{"compound": "HgPb₃O₄", "space_group": "P4/mmm, #123", "method": "r²SCAN+rVV10", "remark": "without LO-TO splitting", "ω_max(Γ) [cm^-1]": 390}
{"compound": "AlScO₃", "space_group": "R3m, #160", "method": "DFT (r2SCAN)", "conduction-band effective mass [m0]": 1.61}
{"compound": "RuTiSr₂O₆", "space_group": "I4/m, #87", "method": "TPSS", "N(E) within ~0.4 eV of EF [states/eV per atom]": 0.253, "spin polarization near EF [%]": -67.69, "largest local magnetic moment (spin contribution) [μ_B]": 1.369}
{"compound": "MnPtLaGe₂", "space_group": "P4/nmm, #129", "method": "DFT (PBE)", "volume [Å³/atom]": 19.4}
{"compound": "NaK₂Cl₃", "space_group": "I4/mmm, #139", "system": "(001)-plane biaxial strain: -3%", "method": "vdW-DF-cx", "volume [Å³/atom]": 27.3}
{"compound": "SnGe₅", "space_group": "P3m1, #156", "method": "TPSS", "N(E) within ~0.2 eV of EF [states/eV per atom]": 0.056}
{"compound": "Mo₂W₃Si₁₀", "space_group": "Fmmm, #69", "method": "optB88-vdW", "N(E) within ~0.4 eV of EF [states/eV per atom]": 0.114}
{"compound": "Ge₂MoCrTe₆", "system": "isolated sheet, uniaxial strain of +2% in the sheet plane, transverse to the shortest primitive vector", "method": "DFT (PBE)", "largest local magnetic moment (spin contribution) [μ_B]": 2.936, "energy difference ΔE with respect to the unstrained lattice [meV atom⁻¹]": 2.395, "in-plane uniaxial stress (+ tensile, − compressive) [N/m]": 0.976}
{"compound": "ZnPtGe₂", "space_group": "P3̄m1, #164", "method": "SevenNet-0 (machine-learned potential)", "heat of formation [eV atom⁻¹]": -0.25}
{"compound": "TiZrHf₂O₈", "space_group": "P2, #3", "method": "DFT (PBE)", "remark": "doubtful", "directional harmonic mean hole mass ⟨1/mh*⟩⁻¹ [m0]": 2.987}
{"compound": "Mn₂Sr₂O₅", "space_group": "Pbam, #55", "system": "antiferromagnetic order between adjacent (100) planes", "measured": "Mn2Sr2O5 (Pbam): volume 12.58 Å³/atom (diffraction)", "method": "DFT (PBEsol)", "volume [Å³/atom]": 12.2}
{"compound": "ZrTi3O8", "space_group": "P2", "method": "DFT (PBEsol)", "remark": "without LO-TO splitting", "ω_max(Γ) [cm^-1]": 794}